Task: estimate the TM result for UCuGa [P6₃/mmc].
Answer: density of states within about 0.2 eV of the Fermi energy 1.328 states/eV per atom, spin polarization P close to the Fermi level 53.48 % and largest atomic spin magnetic moment 2.484 μ_B

Task: estimate the rev-vdW-DF2 result for InGa₇Se₅S₃ [P3m1] (pressure: 3 GPa).
Answer: volume 22 A^3/atom

Task: estimate the DFT-PBEsol result for Ni₂Ag₂In₅Bi [P3m1] (biaxially strained by +3% in the (0001) plane).
Answer: density of states within about 0.2 eV of the Fermi energy 0.432 states/eV per atom, ΔE vs. the undeformed cell 11.80 meV/atom and average of the two in-plane principal stresses (tension taken as positive) 3.040 GPa

Experimentally, NbS (P63/mmc) at ambient pressure has a volume of 15.42 Å³/atom (diffraction).
Q: What does DFT-HSE06 give for NiAs-type niobium monosulfide [P6₃/mmc] (pressure: 2.5 GPa)?
A: The volume is 15 A^3/atom.

Task: estimate the DFT-PBEsol result for PbBiAsS₅ [P-1].
Answer: Debye temperature (elastic) 199.2 K

Q: What does DFT-PBEsol give for AgGaOS [P2₁/c]?
A: The volume is 18 A^3/atom.

Task: estimate the DFT-r2SCAN result for AgInPb₅ [P4/mmm].
Answer: mass per unit volume 9.950 g/cm^3, ⟨d_NN⟩ 3.286 Å, a-axis lattice constant 4.793 Å, unit cell dimension c 9.143 Å and first-shell ⟨d⟩ at the Pb site 3.362 Å

Q: What does r2SCAN0 give for CdHg4S2Se3 [Imm2]?
A: The volume is 27 A^3/atom.

Task: estimate the DFT-r2SCAN result for Ag₂AuSb₄ [C2/m] (biaxially strained by +1% in the (001) plane).
Answer: volume 25 A^3/atom

Q: What does vdW-DF2 give for Ca2CoCuN2 [Pmmm]?
A: The net magnetic moment μ is 0.0 Bohr magnetons per atom.

Q: What does rev-vdW-DF2 give for Pt2S3Te [Pm]?
A: The calculated electronic band gap is 0.0 eV.

Task: estimate the DFT-PBEsol result for BePbPSb [Cc] (on the lattice of BeSnPSb).
Answer: density of states within about 0.2 eV of the Fermi energy 0.117 states/eV per atom, VRH shear modulus G 30.01 GPa, E_Hill 78.43 GPa, Poisson's ratio (Voigt–Reuss–Hill average) 0.307, polycrystalline longitudinal sound velocity 4.033 km s⁻¹ and transverse acoustic velocity v_T in polycrystalline form 2.130 km s⁻¹

Q: What does MACE-MPA-0 (machine-learned potential) give for Hf2Rh2GaAl [P-6m2]?
A: The bulk modulus B is 155 GPa.

Q: What does DFT-r2SCAN give for Sr₂RuZnO₆ [C2/m]?
A: The net magnetic moment μ is 0.2 Bohr magnetons per atom.

Q: What does DFT-PBEsol give for ZrMnIr [Imma] (biaxially strained by -0.75% in the (001) plane)?
A: The volume is 15 A^3/atom.

Task: estimate the SevenNet-0 (machine-learned potential) result for HgCdSeTe [P3m1].
Answer: C44 8.51 GPa, Poisson's ratio (Voigt–Reuss–Hill average) 0.391, polycrystalline longitudinal sound velocity 2.739 km s⁻¹, transverse acoustic velocity v_T in polycrystalline form 1.161 km s⁻¹ and Debye temperature (elastic) 121.1 K

Q: What does DFT-PBEsol give for Cs₄CdZnSn₂ [C2/m]?
A: The volume is 43 A^3/atom.

Task: estimate the vdW-DF3-opt2 result for PbZnSe₂ [Pmmn].
Answer: volume 27 A^3/atom

Q: What does DFT (LDA) give for Hf₂Ti₂IrCu [P4/mmm]?
A: The density of states within about 0.2 eV of the Fermi energy is 0.494 states/eV per atom.

Task: estimate the DFT-r2SCAN result for B2 NiTi (pressure: 4 GPa).
Answer: R(589 nm) 30.11 %, optical constant k at λ = 589 nm 1.180, refractive index at 193 nm 0.723 and optical constant k at λ = 193 nm 2.135

Q: What does optPBE-vdW give for wurtzite InN [P63mc] (+1.12% shear strain between [1-100] and [11-20])?
A: The ΔE vs. the undeformed cell is 0.308 meV/atom and the σ_shear is 0.562 GPa.

Q: What does DFT (LDA) give for BaNi₂Ge [P6₃/mmc] (remark: doubtful: it includes the strain energy of another functional's geometry)?
A: The formation energy per atom is -0.4 eV atom⁻¹.

Q: What does SevenNet-0 (machine-learned potential) give for Pd₇Cu [Fm-3m]?
A: The volume is 15 A^3/atom.

Task: estimate the DFT-PBEsol result for Co₅CuTi₆ [Cmmm] (ε_biax = +2% in the (100) plane, all other strains zero).
Answer: ⟨d_NN⟩ 2.572 Å, minimum distance from Ti to its nearest neighbors 2.560 Å and maximum distance from Ti to its first-shell neighbors 2.631 Å